Crystal  Symmetry  System  Functional  Theoretical E$_g$^dir [eV]  lab value
yellow-phase cesium tin iodide  -  -  HSEsol  2.66  -
orthorhombic antimony sulfobromide (SbSBr)  Pnma  on the r2SCAN+rVV10 structure  QSGW with the vertex  2.97  band gap 2.2 eV
monoclinic lead sesquioxide (Pb$_2$O$_3$)  P2$_1$/c  on the r2SCAN structure  an optimally tuned hybrid with spin-orbit coupling  2.23  -
Pb2VO2(SeO3)2Cl  P21  -  PBE0  3.61  -
Pb3O4  P42/mbc  -  HSEsol  2.25  -
Bi4GeTe7  P-3m1  -  HSE06  1.29  band gap 0.21 eV (powder, temperature dependence of resistivity in the intrinsic region)
AlN  F-43m  -  RPBE  3.84  AlN (F-43m): smallest direct gap 5.93 eV (film, spectroscopic ellipsometry)
La2ZrS5  Pnma  on the r2SCAN structure  PBE0  2.55  -
monoclinic strontium magnesium fluoride (SrMgF$_4$)  P2$_1$  -  B3LYP  9.18  -
LiI  Fm-3m  -  PBEsol  4.35  band gap 6.1 eV (NaCl structure)
rutile NiF2  P42/mnm  -  r2SCAN  3.01  band gap 9.0 eV
rhombohedral bismuth telluride  R-3m  on the r2SCAN+rVV10 structure  r2SCANh  1.04  smallest direct gap 0.18 eV
Ba3MgTa2O9  P-3m1  -  HSE06, corrected for spin-orbit coupling  4.98  -
orthorhombic VAgCs$_2$S$_4$  Fddd  on the r2SCAN+rVV10 structure  PBE0  3.33  -
FePS3  C2/m  on the r2SCAN+rVV10 structure  PBE0  3.45  -
orthorhombic gadolinium aluminate  -  -  PBE0  7.67  optical gap 7.08 eV (host exciton energy)